WAl [Cmmm, #65], at the lattice parameters of TiW
functional: MACE-MPA-0 (machine-learned potential)
remark: without LO-TO splitting
highest optical phonon frequency at Γ: 218 1/cm

tetragonal TiPbO3 [P4mm, #99]
functional: GGA-PBE
mean atomic volume: 14 Å^3/atom
expt.: volume 12.62 Å³/atom (298 K, diffraction)